Simulation summary

[HISS] tetragonal SrCdF4 in I41/a (remark: doubtful): mh* (harmonic average over directions) = 4.398 m0
[r2SCAN+rVV10] trigonal In2AlNSb2 in P3m1, at 4 GPa: average volume per atom = 24.2 Å³/atom
[vdW-DF-C09] hexagonal Zr2Ga in P63/mmc: lowest ω_opt(Γ) (< 0 if imaginary) = 99.49 cm⁻¹
[rVV10] HgB2C8N8 in P-3m1, -3% biaxial strain in the (0001) plane: energy difference ΔE with respect to the unstrained lattice = 3.552 meV/atom, mean biaxial stress (tension positive) = -1.117 GPa
[r2SCAN+rVV10] Sn2S3Te in P3m1: lowest ω_opt(Γ) (< 0 if imaginary) = 23.00 cm⁻¹
[DFT (PBEsol)] orthorhombic SrSbAs in Cmcm, in the SrBiAs lattice (remark: doubtful): D(E) averaged from about 0.2 eV below to about 0.2 eV above EF = 0.329 states/eV per atom
[DFT (PBEsol)] BaSrCd2F8 in Cm (remark: doubtful: the cell and its end members may not have kept one structure): ΔH_mix relative to BaCdF4 (Cmc21) and SrCdF4 (Cmc21) = 3.183 meV/atom
[vdW-DF3-opt1] trigonal LaYCN2O2 in P3m1: theoretical minimum direct energy gap = 3.778 eV
[DFT (r2SCAN)] orthorhombic SiSn in Pmma: average volume per atom = 27.0 Å³/atom
[DFT (r2SCAN)] tetragonal YScCu in P4/nmm: D(E) averaged from about 0.2 eV below to about 0.2 eV above EF = 1.183 states/eV per atom
[DFT (r2SCAN)] K3Ag2AuF6 in C2/m: ΔEf = -1.95 eV per atom
[DFT (r2SCAN)] CoPdCu2N in P4/mmm, -1.5% biaxial strain in the (001) plane (remark: doubtful): D(E) averaged from about 0.2 eV below to about 0.2 eV above EF = 0.307 states/eV per atom
[r2SCAN-L] TiS in P-6m2, +1.5% shear strain between [1-100] and [0001]: D(E) averaged from about 0.2 eV below to about 0.2 eV above EF = 0.180 states/eV per atom, mean Fermi speed = 2.224 10⁵ m/s, energy difference ΔE with respect to the unstrained lattice = 1.444 meV/atom, shear stress = 2.070 GPa
[hybrid DFT (HSE06)] tetragonal In2GeF4 in I4/mmm: theoretical electronic band gap = 1.69 eV
[DFT (r2SCAN)] rhombohedral tantalum phosphide in R3m: D(E) averaged from about 0.2 eV below to about 0.2 eV above EF = 0.468 states/eV per atom, mean Fermi speed = 3.974 10⁵ m/s, Drude ħω_p (rms average over x, y and z) = 4.081 eV, basal-plane Drude plasma energy ħω_p = 4.554 eV, ωp ∥ c = 2.915 eV, product of resistivity and electron mean free path, averaged over directions = 14.76 10⁻¹⁶ Ω m²
[PET-MAD-S 1.6 (machine-learned potential)] orthorhombic MgCd3SeTe3 in Pmm2: average volume per atom = 33.0 Å³/atom
[WC] orthorhombic Fe3Ni3Zn2C2 in Fmmm: net spin moment = 0.49 Bohr magnetons per atom
[AK13] rhombohedral CaIn2PbI6 in R3: relative permittivity εr (electronic contribution, averaged over directions) = 4.107, zero-frequency electronic refractive index (directional average) = 2.027
[GFN1-xTB (tight binding)] orthorhombic AlB4N5 in Imm2: G_VRH = 222.0 GPa, aggregate Young's modulus Y (VRH) = 533.6 GPa, Poisson's ratio (Hill) = 0.202, empirically predicted hardness HV = 33.52 GPa, aggregate compressional wave velocity VP = 13.26 km s⁻¹
[PET-OMAD-S (machine-learned potential)] orthorhombic MgCd2S3 in Immm: ΔEf = -0.85 eV per atom
[DD-PBE0] cubic Mg4SSe3 in Pm-3m, at 12 GPa: theoretical minimum direct energy gap = 3.152 eV
[AK13] tetragonal Cd2PbS2Te in I-4m2, in the Cd2HgS2Te lattice: theoretical minimum direct energy gap = 2.447 eV
[PBEsol+DMFT] Pb2CuO2F2 in I4/mmm: largest long-lived d-shell local moment in the paramagnetic state = 0.802 Bohr magnetons, instantaneous d-shell moment (maximum over sites) = 0.921 Bohr magnetons
[r2SCAN+D4] monoclinic Cd2ZnO3 in Cc (remark: doubtful: the gap is so narrow that the bands may be inverted): mh* (harmonic average over directions) = 0.170 m0
[hybrid DFT (HSE06)] tetragonal dimanganese arsenide in P4/nmm, +1% uniaxial deformation along [100]: net spin moment = 2.95 Bohr magnetons per atom
[rSCAN] MgAl in Pm-3m: D(E) averaged from about 0.2 eV below to about 0.2 eV above EF = 0.337 states/eV per atom, mean Fermi speed = 13.49 10⁵ m/s
[r2SCAN+D3(BJ)] rhombohedral magnesium telluride in R-3m, -1% uniaxial deformation along [11-20]: lowest ω_opt(Γ) (< 0 if imaginary) = 62.44 cm⁻¹, orientation-averaged phonon thermal conductivity at room temperature = 7.234 W/(m K), lattice contribution to the thermal conductivity normal to the c axis at room temperature = 10.05 W/(m K), lattice contribution to the c-axis thermal conductivity at room temperature = 1.609 W/(m K), isotopically pure lattice thermal conductivity κ_pure at room temperature, averaged over x, y and z = 7.451 W/(m K)
[DFT (PBEsol)] tetragonal chromium nitride in I4/mmm: net spin moment = 0.00 Bohr magnetons per atom
[N12-SX] Na2TlInBr4 in P2/m, +1.5% uniaxial strain along [100]: theoretical minimum direct energy gap = 3.511 eV
[rMGGAC] hexagonal RbAlSi in P63/mmc: theoretical electronic band gap = 0.80 eV
[DFT (PBEsol)] InGa2AlAs4 in Pmm2, +0.8% biaxial strain in the (001) plane: average volume per atom = 24.2 Å³/atom
[hybrid DFT (HSE06)] orthorhombic dicalcium cuprate in Immm: average volume per atom = 12.5 Å³/atom [measured: volume = 12.56 Å³/atom (diffraction)]